| Crystal | Space group | experimental value | Method | Theoretical energy gap [eV] |
|---|---|---|---|---|
| SrZnSbF | P4/nmm, no. 129 | - | HSE06 | 0.56 |
| Ti3Fe2Sb2 | R3m, no. 160 | - | r2SCAN | 0.00 |
| stannous bromide | Fm-3m, no. 225 | SnBr2 (Pnma): band gap 3.4 eV (powder, 300 K, diffuse reflectance) | HSE06 | 2.86 |
| Al2Ta6O11 | P-3m1 | - | HSE06 | 1.87 |
| LiAlO2 | I41/amd | - | r2SCANh | 8.19 |
| LuHfTaO6 | Pc, no. 7 | - | r2SCAN | 4.29 |
| Zn3H2Cl4 | Fdd2, no. 43 | - | r2SCAN | 5.05 |
| Cr5CoB4 | P4/m, no. 83 | - | PBE | 0.00 |
| stannite copper zinc silicon selenide | - | Cu2ZnSiSe4 (wurtz-stannite, Pmn21): band gap 2.2 eV (indirect, E parallel to c, extrapolated to 0 K) | HSE06 | 1.61 |
| CaEuO2 | R-3m | - | PBE | 0.00 |
| CaCdB2O5 | Pc, no. 7 | - | HSE06 | 4.94 |
| LiSrInP2 | I-4m2, no. 119 | - | HSE06 | 1.34 |
| CaB3C | P4/mbm, no. 127 | - | r2SCAN | 0.00 |
| Na3Bi3O8 | Pm | - | HSE06 | 2.43 |
| Li2Al2SiTe6 | Cc, no. 9 | - | r2SCANh | 1.62 |
| NaLi2Sb | Fm-3m, no. 225 | - | DD-r2SCANH with spin-orbit coupling | 1.48 |
| Li2ZnSn | F-43m, no. 216 | - | PBE | 0.00 |
| KPdSbO5 | C2/m, no. 12 | - | r2SCAN+rVV10 | 2.12 |
| LiMgPdH6 | F-43m | - | r2SCAN | 0.00 |
| sodium peroxide | P-62m, no. 189 | - | DD-RSH-CAM | 7.37 |
| LiCaAs | Pnma, no. 62 | - | HSE06 | 1.80 |
| thallium iron trichloride | C2/c, no. 15 | - | r2SCAN+U+rVV10 | 2.97 |
| Cs4VP2F2 | I4/mmm, no. 139 | - | r2SCAN | 0.00 |
| CaBi2Te4 | R-3m, no. 166 | - | HSE06 with spin-orbit coupling | 0.00 |